crystal  symmetry  case  method  remark  result  expt.
tetragonal Ba3BeN2O  #123  -  DFT (r2SCAN)  -  calculated direct gap E_g,dir 0.886 eV  -
NaAg2InCl6  R3  -3% biaxial strain in the (0001) plane  DFT (r2SCAN)  -  unit-cell parameter a 6.605 Å; cell parameter along the c axis 18.90 Å; mass density 3.952 g/cm^3; mean nearest-neighbour (NN) spacing 2.573 Å; minimum first-shell distance around Cl 2.523 Å; longest Cl bond length in the first coordination shell 2.883 Å  -
K2Tl3InCl6  C2  -  DFT-PBEsol  -  θ_D from the mean sound velocity 138.7 K  -
Sc2ZnO4  R3m  -  PET-OMat-S (machine-learned potential)  -  modulus of rigidity (Hill average) 58.59 GPa; polycrystalline Young's modulus (Hill) 155.3 GPa; elastic modulus C11 251.9 GPa; elastic modulus C12 144.1 GPa; elastic modulus C13 84.82 GPa; elastic modulus C33 222.0 GPa  -
Ag2Al2SSe3  C2  +3.6% uniaxial strain along [100], other dimensions held  DFT (LDA)  -  strain energy 8.309 meV/atom; longitudinal stress in uniaxial tension (+) or compression (−) 3.317 GPa  -
GaAlAsSb  Pmm2  -  DFT (LDA)  -  calculated direct gap E_g,dir 0.327 eV  -
tetragonal Mg4RhAg  #123  -  hybrid DFT (HSE06)  -  wavenumber of the lowest-lying optical phonon at the Brillouin zone centre (negative if imaginary) 63.18 cm^-1  -
MoIr  Amm2  -  DFT (r2SCAN)  -  mean atomic volume 14.8 A^3/atom  MoIr (Pmma): volume 14.64 Å³/atom (diffraction)
tetragonal ordered Sn0.25Si0.75  #115  -3% uniaxial strain along [100]  GFN1-xTB (tight binding)  -  mean atomic volume 23.8 A^3/atom  -
orthorhombic LaAg3In2  #65  -  SOGGA  -  mean atomic volume 21.6 A^3/atom  -
InGa3NP2As  Pmm2  +1.5% biaxial strain in the (001) plane  GW (G₀W₀@r²SCAN)  -  calculated E_gap 0.70 eV  -
cubic TlZnF3  #221  -  PET-MAD-S 1.6 (machine-learned potential)  -  polycrystalline P-wave velocity 3.997 km s⁻¹; aggregate shear-wave velocity V_S 2.033 km s⁻¹; θ_D from the mean sound velocity 281.8 K  -
orthorhombic Na2ZnSiS2Se2  #42  -1.2% biaxial strain in the (010) plane  DFT-PBEsol  -  calculated direct gap E_g,dir 1.440 eV  -
tetragonal HfAg2Au  #139  -  hybrid DFT (HSE06)  -  calculated E_gap 0.00 eV  -
monoclinic InAl3N3P  #6  -  hybrid DFT (HSE06)  -  calculated E_gap 0.92 eV  -
SrZnSi  P63/mmc  -  hybrid DFT (HSE06)  -  mean atomic volume 24.1 A^3/atom  -
cubic Ba2AlTaO6  #225  at 5 GPa  evGW0@PBEsol  -  calculated direct gap E_g,dir 5.594 eV  -
monoclinic B3AlP3Sb  #8  -  DFT (LDA)  doubtful: the gap is so narrow that the bands may be inverted  hole effective mass (harmonic mean over directions) 0.279 m_e  -
monoclinic ordered In0.6Ga0.4P0.8Sb0.2  #8  -  r²SCAN+SOC  doubtful: it includes the strain energy of another functional's geometry  E_mix (ref. In5P4Sb and Ga5P4Sb, both Cm) 3.054 meV/atom  -
LaAg3Al2  Cmmm  -  AM05  -  electronic density of states near the Fermi level (within about 0.2 eV) 0.438 states/eV per atom  -
orthorhombic GdPdZn2Al  #44  -  hybrid DFT (HSE06)  -  mean atomic volume 18.8 A^3/atom  -
tetragonal Y5In  #123  -  DFT (r2SCAN)  -  mean atomic volume 31.2 A^3/atom  -
A-type La2O3  -  -  DD-RSH-CAM  -  calculated E_gap 6.33 eV  band gap 5.9 eV
Zr3Cu  P4/mmm  -  hybrid DFT (HSE06)  -  mean atomic volume 20.4 A^3/atom  -
monoclinic YHOSe  #11  -4.5% biaxial strain in the (001) plane  DD-r²SCANH  -  calculated direct gap E_g,dir 4.050 eV  -
orthorhombic FrRb3Br4  #65  -  PBEsol+D4+SOC  -  wavenumber of the lowest-lying optical phonon at the Brillouin zone centre (negative if imaginary) 25.63 cm^-1  -
ScTiP  P4/nmm  -  DFT (r2SCAN)  -  unit-cell parameter a 3.757 Å; cell parameter along the c axis 7.067 Å; mass density 4.122 g/cm^3; mean nearest-neighbour (NN) spacing 2.655 Å; average distance d_avg from Sc to the 5 nearest atoms 2.745 Å  -
tetragonal CsRbGeBr4  #107  -  HISS  -  calculated E_gap 2.01 eV  -
triclinic ordered Mg0.5Zn0.5Se0.5S0.5  #1  -  PET-MAD-S 1.6 (machine-learned potential)  -  mean atomic volume 22.3 A^3/atom  -
Ga3AsSb2  Cmc21  -  B3LYP  -  calculated direct gap E_g,dir 0.648 eV  -
NiZnSi  Pmmm  -  DFT (LDA)  -  mean atomic volume 13.3 A^3/atom  -
tetragonal TaAu4  #139  -  SCAN  -  electronic density of states near the Fermi level (within about 0.4 eV) 0.417 states/eV per atom  -